Benchmark for Th2Hg (I4/mcm)

Volume
- experiment: 29.13 Å³/atom (diffraction)
- calculated, r²SCAN+rVV10: 29.3 Å³/atom
- calculated, PBE: 29.79 Å³/atom
- calculated, r²SCAN: 29.62 Å³/atom